First-principles data

* rhombohedral As2 Cs1 Cu3 K2 in No. 166, at p = 2 GPa: HSE computed minimum direct band gap 1.932 eV
* rhombohedral La1 Pd2 Si1 in No. 166: MS2 formation enthalpy -0.8 eV/atom
* rhombohedral S2 Zr1 in No. 166: optB88-vdW V/N 23 Å³ per atom
* anti-CdI2-type Ti2O in P-3m1, +2% uniaxial strain along [1-100]: GGA-PBEsol N(E) within ~0.2 eV of EF 0.364 states/eV per atom, avg. Fermi velocity vF 3.587 10⁵ m/s, elastic strain energy 3.866 meV per atom, longitudinal stress in uniaxial tension (+) or compression (−) 5.238 GPa
* tetragonal In1 Mg5 in No. 123: LAK N(E) within ~0.2 eV of EF 0.379 states/eV per atom
* trigonal Ge5 S5 Sn1 Te1 in No. 156: r²SCAN (remark: doubtful: it relaxed to a cell whose proportions differ from the given one's by over 8%) formation enthalpy -0.2 eV/atom
* trigonal Ag1 Al2 Cu2 in No. 156: HSE N(E) within ~0.2 eV of EF 0.211 states/eV per atom
* rosiaite-type CaSb2O6: GGA-PBEsol a-axis lattice constant 5.277 Å, lattice constant c 5.020 Å, crystallographic density Dx 5.206 g cm⁻³, average nearest-neighbour interatomic distance 2.051 Å, minimum distance from Sb to its nearest neighbors 2.008 Å, longest Sb bond length in the first coordination shell 2.008 Å; vs lab value: a = 5.24, c = 5.022 Å (294 K, diffraction)